Compound	Space group	Case	expt.	Functional	Remark	Valence band maximum below the vacuum level [eV]
Zn3STe2	P3m1	(11-20) surface plane, 4.1 Å slab	-	GGA-PBEsol	-	5.6
ordered Sn0.25Ge0.75	R3m	(11-20) surface plane, film thickness: 8.5 Å, termination: H	-	GGA-PBE	-	4.5
tantalum(V) oxide	Cmmm	(010) surface plane, 19.5 Å slab	-	SCAN	-	5.9
HfZrO4	P21/m	(010) surface, 7.1 Å film	-	r2SCAN+rVV10	-	6.1
HfZr2S6	C2/m	2D sheet, 2 monolayers	-	HSE06@PBE	-	6.9
monoclinic silver(I) carbonate	-	(001) surface plane, 9.8 Å slab	-	GGA-PBEsol	-	6.1
SnGeSb2Te5	Cm	(010) surface plane, 12.4 Å slab	-	GGA-PBE	-	4.6
In2NP	-	(100)-cut slab, around 8 Å in thickness, indices relative to the ordered structure's axes, outermost P exchanged for Sb	-	HSEsol	-	5.6
CdS	-	(110) film, about 10 Å thick, with O for the outermost S	-	GGA-PBEsol	-	5.4
MoSeTe	Cm	2D sheet, 1L	-	r2SCAN+rVV10	doubtful	5.0
ScSbSeTe2	-	2D sheet	-	RPBE	doubtful	4.1
ordered W0.5Mo0.5O3	Amm2	2D sheet, 1L	-	revPBE	doubtful	7.9
rock-salt NaCl	-	(110) surface plane, 11.9 Å slab	NaCl (Fm-3m): ionisation energy = 8.54 eV (photoelectric threshold)	PBE+D3	-	6.2
mohite (dicopper tin trisulfide)	-	(010) surface plane, 11.4 Å slab	Cu2SnS3 (Cc): ionisation energy = 5.18 eV (powder, photoemission yield spectroscopy)	GGA-PBEsol	-	4.9
Li3AlGa2S6	C2	2D sheet, 2 monolayers	-	r2SCAN+D3(BJ)-ATM	-	7.1
alpha-SnSe	Pnma	sheet, 3 layers	SnSe (orthorhombic (GeS-type, Pnma)): ionisation energy = 4.92 eV ((100) face, XPS secondary cut-off)	HSE06	-	4.8